When rhombohedral ordered Mg₀.₅Zn₀.₅O (space group R3̄m) (-0.75% axial strain in the [0001] direction) is calculated with PBEsol, the mean transverse strain is 0.183 %.

We ran GW (G0W0 from PBE) on rhombohedral BaTiO3 (space group R3m) and found that its theoretical smallest direct gap is 4.655 eV. As measured, BaTiO3 (tetragonal, P4mm) has a smallest direct gap of 3.13 eV (single crystal, 298 K, from k^2 extrapolation, optical absorption edge).

We ran LDA on monoclinic Ni2 Pd1 Pt1 Si4 (space group Pm) and found that its volume is 13.1 Å³/atom.

We ran PBE on RbKCd2F6 (space group Fm-3m) and found that its lowest optical phonon at the zone centre (negative if imaginary) is -80.24 cm⁻¹, its mean electronic relative permittivity is 2.355, its long-wavelength refractive index (mean over directions) is 1.535 and its birefringence (extraordinary less ordinary index) is 0.000.

When zinc-blende indium mononitride is calculated with PBE0, the theoretical smallest direct gap is 0.988 eV. When it is measured, the band gap is 0.61 eV (zincblende, direct).

When InGaAl2S6 (space group Cm) is calculated with MS2 (remark: doubtful), the mean electron mass is 0.47 m_e.

We ran r2SCAN on hcp lutecium (remark: without LO-TO splitting) and found that its top optical phonon is 130 cm-1.

We ran rVV10 on trigonal Mo1 S6 W2 (space group P3m1) (ε_biax = +3% in the (0001) plane, all other strains zero) and found that its lowest optical phonon at the zone centre (negative if imaginary) is 18.56 cm⁻¹.

When rhombohedral Al7 Au3 Gd1 (space group R3̄c) is calculated with PBE, the density is 7.727 g/cm³, the mean distance to the nearest neighbour is 2.658 Å, the lattice constant a is 8.121 Å, the lattice constant c is 21.15 Å and the mean distance from the Gd site to its 18 nearest neighbours is 3.324 Å. In experiments on Al7 Au3 Gd1 (R-3c), a = 8.038, c = 20.947 Å (diffraction).

We ran MACE-MPA-0 (machine-learned potential) on WMoO6 (space group C2/m) (remark: doubtful) and found that its volume is 14.3 Å³/atom.

We ran rev-vdW-DF2 on orthorhombic B3 N4 Sc1 (space group Pmm2) and found that its density of states within about 0.2 eV of the Fermi level is 0.177 states/eV per atom.

We ran PET-OMAD-S (machine-learned potential) on trigonal ordered Sn₀.₅Si₄.₅C (space group P3) (ε_biax = +2% in the (0001) plane, all other strains zero) and found that its energy relative to the unstrained cell is 11.26 meV/atom and its mean in-plane stress, positive in tension is 5.096 GPa.